Formula  Space group  System  lab value  Method  Calculated band gap E_g [eV]
Ba2GaSe4  P21/c  -  band gap = 1.63 eV (UV/vis/NIR diffuse reflectance)  DFT (r2SCAN)  1.37
X2-Y2SiO5  C2/c  on the r2SCAN structure  optical gap = 6.69 eV (8 K)  G0W0 from r²SCAN  7.30